Calculated properties

HfTi6N7 [#148] / r²SCAN / bulk modulus 284 GPa
ZrTi5C6 [#12] / r²SCAN / bulk modulus 253 GPa
Na2CdGe2Se6 [#9] / r²SCAN / bulk modulus 23 GPa
CuSn2As3 [#9] / GGA-PBEsol / bulk modulus 63 GPa
Mg3Al2Ge3O12 [#230] / r²SCAN / bulk modulus 146 GPa
MgCoP4O12 [#15] / r²SCAN+U / bulk modulus 69 GPa
B1 ZnSe / r²SCAN / bulk modulus 82 GPa [expt.: ZnSe (zincblende, F-43m): bulk modulus 62.4 GPa]
Rb4CdCl6 [#167] / r²SCAN+rVV10 / bulk modulus 20 GPa
CdZn15Si8O40 [#1] / r²SCAN / bulk modulus 98 GPa
Ta24NbW7 [Fmmm] / r²SCAN / bulk modulus 222 GPa
OsGa3 [#136] / r²SCAN / bulk modulus 136 GPa
TmMn4Al8 [#139] / r²SCAN / bulk modulus 98 GPa
LiTaO2 [#194] / r²SCAN+rVV10 / bulk modulus 181 GPa
HfVN2 [P63/mmc] / r²SCAN / bulk modulus 217 GPa
La2Al2Ge3 [#12] / r²SCAN+rVV10 / bulk modulus 73 GPa
CrSeBr [#59] / r²SCAN+rVV10 / bulk modulus 31 GPa
In6MoO12 [#148] / r²SCAN / bulk modulus 172 GPa
Y4N3 [#12] / r²SCAN / bulk modulus 124 GPa
CaZrNi2As2 [#164] / r²SCAN+rVV10 / bulk modulus 112 GPa
Tm6ReO12 [#148] / r²SCAN / bulk modulus 169 GPa
SrPd5Sb3 [#63] / r²SCAN / bulk modulus 100 GPa
V2Ru3Be [#164] / r²SCAN / bulk modulus 265 GPa
Nd6P4Te [#63] / r²SCAN / bulk modulus 68 GPa
La3InO6 [Cmc21] / r²SCAN / bulk modulus 119 GPa
CoIr2 [#71] / r²SCAN / bulk modulus 301 GPa
BaPt2Al5 [#71] / r²SCAN / bulk modulus 76 GPa
Ba3GaAs3 [#64] / r²SCAN+rVV10 / bulk modulus 41 GPa
Dy2Co2In [Cmmm] / r²SCAN / bulk modulus 76 GPa
Sr16YCo7Nb8O48 [#225] / r²SCAN+U / bulk modulus 180 GPa
CdInSbTe [#31] / r²SCAN+rVV10 / bulk modulus 44 GPa
Sr2N [#166] / r²SCAN+rVV10 / bulk modulus 28 GPa [expt.: bulk modulus 33 GPa (synchrotron powder XRD in a diamond-anvil cell at room temperature)]
MnRh36Sn23 [R3] / r²SCAN / bulk modulus 160 GPa